With SevenNet-0+D3(BJ) (machine-learned potential), we obtain for O4VY [Cmcm, No. 63] an atomic volume of 15 Å3/atom. When O4VY (I41/amd) is measured, the volume is 13.28 Å³/atom (diffraction).

Calculations on AgCuMg4 [I422, No. 97] with r2SCAN yield an intrinsic resistivity at 300 K of 5 μΩ-cm.

Calculations on CGe5 [P3m1, No. 156] with r2SCAN (remark: doubtful) yield a phonon contribution to the basal-plane electrical resistivity at 300 K of 46.64 μΩ-cm, a ρph(300 K) along c of 367.8 μΩ-cm, an EPC constant λ of 0.144 and an electronic MFP λe (T = 300 K) of 20.62 nm.

With MN15, we obtain for SeTe2 [R3m, No. 160] (+1.2% isotropic strain within the (0001) plane) a theoretical direct band gap of 1.851 eV.

Calculations on Sb3Sr [C2/m, No. 12] with r2SCAN+D3(BJ) yield an average DOS within approximately ±0.4 eV of the Fermi level of 0.152 states/eV per atom.

With r2SCAN, we obtain for MgSe2Te2Zn3 [P3m1, No. 156] a lowest zone-centre optic mode frequency (negative when imaginary) of 31.86 cm^-1.

Calculations on Ge3NiSr [Fmm2, No. 42] with HSE06 yield an average DOS within approximately ±0.4 eV of the Fermi level of 0.270 states/eV per atom.

With r2SCAN, we obtain for Ag4Al5Cu [P-6m2, No. 187] an a of 2.901 Å, a lattice parameter c of 21.67 Å, a ρ of 6.623 g/cm^3 and an average nearest-neighbor distance of 2.715 Å.

With r2SCAN, we obtain for Cd3Hg3Se2Te4 [C222, No. 21] an E_f of -0.4 eV atom⁻¹.

With rVV10, we obtain for F2OSe [P21/m, No. 11] (at p = 3 GPa) (remark: without LO-TO splitting) an ω_max(Γ) of 965 cm^-1.

With CAM-B3LYP, we obtain for AuLaPbSeTe2 [Cmcm, No. 63] a theoretical direct band gap of 3.982 eV.

Calculations on AlCuO2 [I-42d, No. 122] with HSE06 yield an E_f of -2.0 eV atom⁻¹.